Computed values

C$_{38}$H$_{52}$N$_{2}$O$_{2}$ (space group P$\bar{1}$) by rVV10 => calculated band gap 1.89 eV
CaHfSe$_{3}$ (space group Amm2) by HSE06 => onset of strong absorption (10 per μm) 2.077 eV, reflectance at 589 nm 30.95 %, refractive index at 589 nm 3.427, extinction coefficient at 589 nm 0.505, refractive index at 193 nm 1.832, extinction coefficient at 193 nm 1.304
ErSeI (space group Pmmn), +1% biaxial strain in the (001) plane by rVV10 (remark: not the ground state) => lattice constant a 4.265 Å, lattice constant b 5.727 Å, lattice constant c 8.557 Å, density 5.929 g/cm³, mean distance to the nearest neighbour 2.936 Å, shortest distance from I to its first shell of neighbours 3.058 Å
ZrPo (space group P6$_{3}$/mmc), +1% uniaxial strain along [1-100] by PBEsol => density of states within about 0.2 eV of the Fermi level 0.334 states/eV per atom, energy relative to the unstrained cell 0.584 meV/atom, uniaxial stress, positive in tension 0.844 GPa
xenon (Xe) (space group P6$_{3}$/mmc) by HSE06+D3 => calculated band gap 7.38 eV [experiment: Xe (solid): band gap = 9.3 eV (at normal density)]
Pd$_{9}$AuSn$_{2}$ (space group P$\bar{3}$m1), on the lattice of Ni9AuSn2 by PBEsol => density of states within about 0.4 eV of the Fermi level 0.380 states/eV per atom
LaIrSbO$_{6}$ (space group P312), on the lattice of LaTaSbO6 by vdW-DF-C09 => net moment 0.10 μB per atom
tetragonal uranium palladium silicide (UPd2Si2) (space group I4/mmm) by LDA => volume 16.1 Å³ per atom [experiment: volume = 17.67 Å³/atom (diffraction)]
LiHg2AlSe4 (space group I-42m) by r²SCAN => density 5.941 g/cm³, mean distance to the nearest neighbour 2.488 Å, lattice constant a 6.045 Å, lattice constant c 11.49 Å, mean distance from the Li site to its 4 nearest neighbours 2.572 Å
Pt3AgCu4 (space group Pmm2), -2% uniaxial strain along [010] by r²SCAN => lattice constant a 2.732 Å, lattice constant b 7.385 Å, lattice constant c 5.441 Å, density 14.33 g/cm³, mean distance to the nearest neighbour 2.587 Å, shortest distance from Cu to its first shell of neighbours 2.567 Å
manganese aluminum (MnAl) (space group P4/mmm), +1.5% uniaxial strain along [110] by PBEsol => lattice constant a 2.752 Å, lattice constant c 3.380 Å, density 5.317 g/cm³, mean distance to the nearest neighbour 2.565 Å, shortest distance from Mn to its first shell of neighbours 2.565 Å, longest distance from Mn to its first shell of neighbours 2.752 Å [experiment: unstrained MnAl (τ (L1_0), P4/mmm): density = 5.2 g/cm³; unstrained MnAl (τ, tetragonally distorted CsCl type, P4/mmm): a = 2.77, c = 3.54 Å]
Ba3Pb2Nb4O15 (space group P3m1) by SevenNet-0+D3(BJ) (machine-learned potential) (remark: without LO-TO splitting) => top optical phonon 826 cm⁻¹
S (space group P3221), +1% uniaxial strain along [0001] by HSE06+D3 => calculated band gap 3.32 eV [experiment: unstrained S (Fddd): band gap = 2.6 eV (300 K)]
ordered Ta$_{0.5}$Nb$_{0.5}$Au$_{4}$ (space group P4/m) by r²SCAN => energy of formation -0.01 eV per atom
carbonyl sulfide (COS) (space group R3m) by AFQMC => cohesive energy 4.942 eV/atom
ordered MgSn$_{0.5}$Si$_{0.5}$N$_{2}$ (space group I$\bar{4}$) by DSH => calculated smallest direct gap 4.370 eV
Cl3F (space group Cmc21) by LDA => calculated smallest direct gap 2.633 eV
Mn$_{5}$CuGa$_{4}$ (space group P4/mmm) by PBEsol => net moment 1.09 μB per atom
V$_{4}$Ru$_{3}$Co (space group P4/mmm) by PBEsol => lattice constant a 2.979 Å, lattice constant c 11.45 Å, density 9.248 g/cm³, mean distance to the nearest neighbour 2.534 Å
Ta5C3P2 (space group R-3m) by r²SCAN => volume 12.9 Å³ per atom
Hf3Bi2Sb (space group Cmcm) by PBEsol => energy of formation -0.39 eV per atom
BaHfAs$_{2}$O$_{8}$ (space group P$\bar{3}$m1) by r²SCAN => volume 16.2 Å³ per atom
ordered CdS$_{0.25}$Se$_{0.5}$Te$_{0.25}$ (space group P$\bar{4}$m2) by HSE06 => volume 29.6 Å³ per atom
Ni$_{5}$GeSi (space group P4/mmm) by vdW-DF2 => density of states within about 0.2 eV of the Fermi level 0.244 states/eV per atom